DFT results

Calculations on ScPt2Sn in P63/mmc with PBEsol (remark: without LO-TO splitting) yield a highest zone-center phonon frequency of 222 cm⁻¹.

Calculations on ordered Ba0.5Ca0.5SnTe2 in P2/m with PBEsol (remark: doubtful) yield a mean electronic relative permittivity of 12.35 and a long-wavelength refractive index (mean over directions) of 3.514.

Calculations on In4Al3P6As in Cm with TASK yield a theoretical band gap of 2.5 eV.

Calculations on N in Cmcm (+3% uniaxial strain along [010], other dimensions held) with GLLB-SC yield a theoretical band gap of 11.5 eV. As measured, N2 (Pa-3) has an optical gap of 8.5 eV (film, 6 K, VUV absorption).

With r2SCAN, we obtain for KTO in Pm-3m (ε_[111] = +1%, uniaxial) a volume of 13 Å³ per atom. As measured, unstrained KTaO3 (Pm-3m) has a volume of 12.69 Å³/atom (298 K, diffraction).

Calculations on VMoSi2Ge2 in Cm with HSE12 yield a volume of 14 Å³ per atom.

Calculations on TiAuZn in P63/mmc with PBEsol+SOC (remark: doubtful: it includes the strain energy of another functional's geometry) yield a formation energy of -0.4 eV per atom.

Calculations on ordered SrMg1.5Cd0.5InSn in C2 with r2SCAN yield a bulk modulus of 43 GPa.

With LAK, we obtain for L12 TiAl3 in Pm-3m a density of states within about 0.4 eV of the Fermi level of 0.518 states/eV per atom.

With PBEsol, we obtain for In4AlN4Sb in R3m (remark: doubtful) a density of states within about 0.2 eV of the Fermi level of 0.165 states/eV per atom.

With PET-OMat-S (machine-learned potential), we obtain for BaSr2O3 in P-3m1 (remark: without LO-TO splitting) a highest zone-center phonon frequency of 403 cm⁻¹.

With BLYP, we obtain for ferroelectric LiNbO3 in R3c (-1% biaxial strain in the (0001) plane) a volume of 11 Å³ per atom. In the lab, unstrained LiNbO3 (R3c) shows a volume of 10.62 Å³/atom (diffraction).

With PBEsol, we obtain for HfRhP in F-43m (remark: without LO-TO splitting) a highest zone-center phonon frequency of 256 cm⁻¹.

With vdW-DF-C09, we obtain for C in R-3m (+2.4% uniaxial strain along [0001]) a lowest optical phonon at the zone centre (negative if imaginary) of 27.80 cm⁻¹.

With DD-r²SCANH, we obtain for GaAlInB2N5 in Cm ((001)-plane biaxial strain: -1.6%) a theoretical band gap of 3.7 eV.

Calculations on Ti3VC2Si2 in P3m1 with HSE06 yield a formation energy of -0.8 eV per atom.